DFT results

ScTaO4 (space group I41md), neutral Ta vacancy, 36-atom cell by PBE (remark: doubtful) -> calculated maximum bandgap in the neighbourhood of the Fermi energy 2.643 eV
GeSi7 (space group C2/m, monoclinic) by HSE06 -> calculated maximum bandgap in the neighbourhood of the Fermi energy 1.198 eV, calculated E_LUMO − E_HOMO 1.198 eV
Se (space group P3121), Br substituting for Se, 1 in 27 by r2SCAN+D3(BJ) -> calculated maximum bandgap in the neighbourhood of the Fermi energy 0.353 eV, calculated E_LUMO − E_HOMO 0.000 eV [observed: undoped Se (P3121): band gap = 1.74 eV]
InGa3P4 (space group R3m, rhombohedral) by PW91 -> calculated maximum bandgap in the neighbourhood of the Fermi energy 0.870 eV, calculated E_LUMO − E_HOMO 0.870 eV
rutile GeO2 by PBE+D3 -> calculated maximum bandgap in the neighbourhood of the Fermi energy 1.479 eV, calculated E_LUMO − E_HOMO 1.479 eV [observed: band gap = 4.68 eV (rutile)]
GaAl6P5As2 (space group R3m, rhombohedral), Ge-for-As substitution (Ge_As) (next to 4 Al), site fraction 1/6 by PBE -> calculated maximum bandgap in the neighbourhood of the Fermi energy 0.807 eV, calculated E_LUMO − E_HOMO 0.000 eV
m-HfO2, neutral O monovacancy (V_O) (3-fold site), supercell size: 24 atoms by HSE06@PBE -> calculated maximum bandgap in the neighbourhood of the Fermi energy 3.574 eV, calculated E_LUMO − E_HOMO 1.910 eV [observed: undoped HfO2 (monoclinic, P21/c): band gap = 5.7 eV]
Al2TaVO8 (space group Cm, monoclinic) by PBEsol -> calculated maximum bandgap in the neighbourhood of the Fermi energy 2.282 eV, calculated E_LUMO − E_HOMO 2.282 eV
TiO2 (space group Pnma), neutral O vacancy (2-fold site), 24-atom cell by B3LYP -> calculated maximum bandgap in the neighbourhood of the Fermi energy 3.117 eV, calculated E_LUMO − E_HOMO 1.490 eV [observed: undoped TiO2 (anatase, I41/amd): band gap = 3.2 eV]
Sr6GaN5 (space group P63/mcm), neutral Ga interstitial, 24-atom cell by PBEsol -> calculated maximum bandgap in the neighbourhood of the Fermi energy 0.477 eV, calculated E_LUMO − E_HOMO 0.000 eV
Al3As2Sb (space group I-4m2), Zn substituting for Al (next to 4 As), 1 in 15 by PBE -> calculated maximum bandgap in the neighbourhood of the Fermi energy 1.117 eV, calculated E_LUMO − E_HOMO 0.000 eV
K2SnAs2 (space group C2/c), Sb substituting for Sn, 1 in 6 by r2SCAN+D3(BJ) -> calculated maximum bandgap in the neighbourhood of the Fermi energy 0.563 eV, calculated E_LUMO − E_HOMO 0.309 eV
BiSbSTe2 (space group P1) by HSE06@PBE -> calculated maximum bandgap in the neighbourhood of the Fermi energy 0.608 eV, calculated E_LUMO − E_HOMO 0.608 eV
AsPTe3, neutral P monovacancy (V_P) in a sheet, supercell size: 30 atoms by LDA -> calculated maximum bandgap in the neighbourhood of the Fermi energy 0.486 eV, calculated E_LUMO − E_HOMO 0.000 eV
LiBC (space group P63/mmc), Ag substituting for Li, 1 in 18 by PBE+D3 -> calculated maximum bandgap in the neighbourhood of the Fermi energy 0.770 eV, calculated E_LUMO − E_HOMO 0.770 eV
GaAlN2 (space group P3m1, trigonal), neutral Ga monovacancy (V_Ga), supercell size: 36 atoms by PBEsol -> calculated maximum bandgap in the neighbourhood of the Fermi energy 2.231 eV, calculated E_LUMO − E_HOMO 0.080 eV
Cd6S5Se (space group P3m1, trigonal), neutral Se on the S site (Se_S) (site 5 of 5), supercell size: 36 atoms by PBEsol -> calculated maximum bandgap in the neighbourhood of the Fermi energy 0.731 eV, calculated E_LUMO − E_HOMO 0.731 eV
K6MnO4 (space group P6_3mc, hexagonal), neutral Mn monovacancy (V_Mn), supercell size: 44 atoms by HSE06 (remark: doubtful) -> calculated maximum bandgap in the neighbourhood of the Fermi energy 1.336 eV
orthorhombic Cd2SnO4, Cu-for-Cd substitution (Cu_Cd), site fraction 1/8 by HSE06 -> calculated maximum bandgap in the neighbourhood of the Fermi energy 1.853 eV, calculated E_LUMO − E_HOMO 1.853 eV, cell spin magnetic moment 1 μB, largest atomic spin magnetic moment 0.715 μB
TaNbO5 (space group Pmc2_1, orthorhombic), Hf-for-Ta substitution (Hf_Ta), site fraction 1/4 by HSEsol -> calculated maximum bandgap in the neighbourhood of the Fermi energy 3.422 eV, calculated E_LUMO − E_HOMO 0.000 eV, cell spin magnetic moment 0.997 μB, largest atomic spin magnetic moment 0.137 μB
W2Mo2S3Se5 (space group P3m1, trigonal), neutral Se monovacancy (V_Se) (site 1 of 5), supercell size: 36 atoms by HSE03 -> calculated maximum bandgap in the neighbourhood of the Fermi energy 0.394 eV, calculated E_LUMO − E_HOMO 0.294 eV
KNaI2 (space group R-3m, rhombohedral), Te-for-I substitution (Te_I), site fraction 1/14 by HSE06@PBE -> calculated maximum bandgap in the neighbourhood of the Fermi energy 2.705 eV, calculated E_LUMO − E_HOMO 1.144 eV, cell spin magnetic moment 1 μB, largest atomic spin magnetic moment 0.323 μB
Sn3GeO8 (space group Cmmm), neutral O vacancy (site 3 of 3), 24-atom cell by LDA -> calculated maximum bandgap in the neighbourhood of the Fermi energy 1.102 eV, calculated E_LUMO − E_HOMO 1.102 eV
GeSiN2O (space group P2_1, monoclinic) by LDA -> calculated maximum bandgap in the neighbourhood of the Fermi energy 3.981 eV, calculated E_LUMO − E_HOMO 3.981 eV
Pb4SSeTe2 (space group Fmmm, orthorhombic) by RPBE -> calculated maximum bandgap in the neighbourhood of the Fermi energy 0.521 eV, calculated E_LUMO − E_HOMO 0.521 eV
cubic Li3Sb, neutral H interstitial (H_i), supercell size: 32 atoms by PBEsol -> calculated maximum bandgap in the neighbourhood of the Fermi energy 0.246 eV, calculated E_LUMO − E_HOMO 0.000 eV [observed: undoped Li3Sb (β, Fm-3m): band gap = 1.25 eV]
Sb2STe2, neutral Sb monovacancy (V_Sb) (6-fold site) in a sheet, supercell size: 35 atoms by HSEsol (remark: doubtful: the k-mesh, or the interpolation on it, may be too coarse) -> calculated maximum bandgap in the neighbourhood of the Fermi energy 0.796 eV, calculated E_LUMO − E_HOMO 0.428 eV, cell spin magnetic moment 3 μB, largest atomic spin magnetic moment 0.364 μB
Ge3Si3N8 (space group R3, rhombohedral), neutral N monovacancy (V_N) (next to 1 Ge and 2 Si), supercell size: 28 atoms by LAK (remark: doubtful) -> calculated maximum bandgap in the neighbourhood of the Fermi energy 1.226 eV
Bi2O2Se (space group I4/mmm, tetragonal), neutral native O interstitial (O_i), supercell size: 25 atoms by HSE06@PBE -> calculated maximum bandgap in the neighbourhood of the Fermi energy 1.081 eV, calculated E_LUMO − E_HOMO 1.081 eV
GaAl2N3 (space group P3m1, trigonal), neutral Al on the Ga site (Al_Ga) (site 1 of 2), supercell size: 48 atoms by PBEsol -> calculated maximum bandgap in the neighbourhood of the Fermi energy 3.208 eV, calculated E_LUMO − E_HOMO 3.208 eV [observed: GaAl2N3 (alloy, P63mc): band gap = 4.87 eV (film, optical transmittance and reflectance)]
Ga4SeS3 (space group P3m1) by r2SCAN+rVV10 -> calculated maximum bandgap in the neighbourhood of the Fermi energy 1.717 eV, calculated E_LUMO − E_HOMO 1.717 eV
HgZnSSe (space group R3m) by HSE06 -> calculated maximum bandgap in the neighbourhood of the Fermi energy 1.265 eV, calculated E_LUMO − E_HOMO 1.265 eV